First-principles data

Compound; Symmetry; Case; Functional; Volume [Å³ per atom]; experimental value
niobium(IV) oxide; Fm-3m, No. 225; at 6 GPa; SevenNet-0 (machine-learned potential); 10.3; NbO2 (I41/a) at ambient pressure: volume 11.68 Å³/atom (diffraction)